Li1 O6 Ti2 Y1 [Pmn2$_1$] was studied in PW91, where its volume equals 11.0 Å³/atom.
PdSn4 [Ccce] was studied in DFT (PBE), where its volume equals 25.4 Å³/atom. Experiment gives it a volume of 23.55 Å³/atom (diffraction).
Ge1 Ni2 Si1 [P2$_1$] was studied in PET-OMat-S (machine-learned potential), where its volume equals 12.3 Å³/atom.
SnSi9 [R3m] was studied in PET-OMAD-S (machine-learned potential), where its volume equals 21.3 Å³/atom.
Within r2SCAN meta-GGA, Ge3 Se4 Sn1 [C2/m] (biaxially strained by +1% in the (001) plane) is found to have a volume of 23.9 Å³/atom.
Within PBE+D3(BJ), S3 Te1 W2 [P$\bar{3}$m1] (P3m1-type order, 5% pairs of dissimilar atoms) is found to have a volume of 18.9 Å³/atom.
Within DFT (PBE), Au3 Co3 Fe2 [Pmmm] is found to have a volume of 13.9 Å³/atom.
Au5PdSn6 [P-3m1] was studied in DFT (PBE), where its volume equals 23.2 Å³/atom.
Hg1 Y1 [Pm$\bar{3}$m] (biaxially strained by +2% in the (001) plane) was studied in DFT-LDA, where its volume equals 24.1 Å³/atom. Experimentally, unstrained Hg1 Y1 (Pm-3m) has a volume of 24.96 Å³/atom (diffraction).
gray As [R$\bar{3}$m] was studied in DFT (PBE), where its volume equals 22.8 Å³/atom. In experiments on it, the volume is 21.52 Å³/atom (299 K, diffraction).
Hf2 O1 S3 [P2$_1$] (biaxially strained by -1.6% in the (100) plane) was studied in DFT (PBE), where its volume equals 18.9 Å³/atom.
Within vdW-DF-C09, Ba2 O6 Sn1 Ti1 [Fm$\bar{3}$m] (biaxially strained by +2% in the (001) plane) is found to have a volume of 13.8 Å³/atom.
Within DFT-LDA, GaAlP2 [R3m] (+2.4% biaxial strain in the (0001) plane) is found to have a volume of 20.6 Å³/atom.
Within PET-OMat-S (machine-learned potential), Cu3 O4 V1 [I$\bar{4}$2m] (at 2 gigapascals) is found to have a volume of 11.8 Å³/atom.
Within CHGNet 0.3.0 (machine-learned potential), Hf1 N6 Ta3 Ti2 [Pmm2] (-0.75% strain applied along the [001] axis) is found to have a volume of 10.6 Å³/atom.
Within AM05, bcc Au is found to have a volume of 17.0 Å³/atom. Experimentally, Au (Fm-3m) has a volume of 16.88 Å³/atom (293 K, diffraction).
Within PET-OMAD-S+D3(BJ) (machine-learned potential), H2 Mg4 O5 [P$\bar{3}$m1] (+1% strain applied along the [1$\bar{1}$00] axis) is found to have a volume of 8.4 Å³/atom.
Within PBE+U, O6 Pb1 Sr1 Ti2 [I4mm] is found to have a volume of 12.7 Å³/atom.
La2AgCuSi2 [P-6m2] (+1.6% uniaxial strain along [0001]) was studied in PET-OMat-S (machine-learned potential), where its volume equals 22.9 Å³/atom.
Within DFT (PBEsol), K1 La1 O6 Ti2 [Amm2] (biaxially strained by +0.5% in the (001) plane) is found to have a volume of 11.8 Å³/atom.
Within GFN1-xTB (tight binding), 10H-SiC [P3m1] is found to have a volume of 11.3 Å³/atom. Experimentally, it has a volume of 10.34 Å³/atom (diffraction).
Cu4CdZnSn2S8 [P-42m] (+1% biaxial strain in the (001) plane) was studied in DFT (PBEsol), where its volume equals 20.2 Å³/atom.
Within DFT (PBEsol), MnNi2O4 [Fd-3m] (remark: not the ground state) is found to have a volume of 9.6 Å³/atom.
In1 N2 Sc1 [Pm] was studied in PET-OMat-S (machine-learned potential), where its volume equals 12.3 Å³/atom.
Within CHGNet 0.3.0 (machine-learned potential), Li1 Mn3 Na1 O6 [C2] (+2% strain applied along the [100] axis) is found to have a volume of 11.4 Å³/atom.
Within DFT-LDA, CsCl-type ZrRh is found to have a volume of 16.8 Å³/atom. Measurements on it find a volume of 17.24 Å³/atom (diffraction).
Within MACE-MPA-0 (machine-learned potential), Ca1 Cd1 Co4 O8 [F$\bar{4}$3m] (at 20 gigapascals) is found to have a volume of 10.1 Å³/atom.
Co1 Pd2 Ru1 Si8 [P4mm] (biaxially strained by -1.5% in the (001) plane) was studied in PET-OMat-S (machine-learned potential), where its volume equals 15.0 Å³/atom.
Within r2SCAN meta-GGA, TiNbRu2 [Fm-3m] is found to have a volume of 15.1 Å³/atom.
Within PBE+D3(BJ), Mo1 S8 Sn1 W2 [P$\bar{6}$m2] is found to have a volume of 18.4 Å³/atom.
Within r2SCAN meta-GGA, AlH3 [R-3c] is found to have a volume of 8.3 Å³/atom. Experimentally, AlH3 (Pnnm) has a volume of 9.52 Å³/atom (293 K, diffraction).
Zn2SSe [P3m1] (+1.5% biaxial strain in the (0001) plane) was studied in DFT (PBE), where its volume equals 22.4 Å³/atom.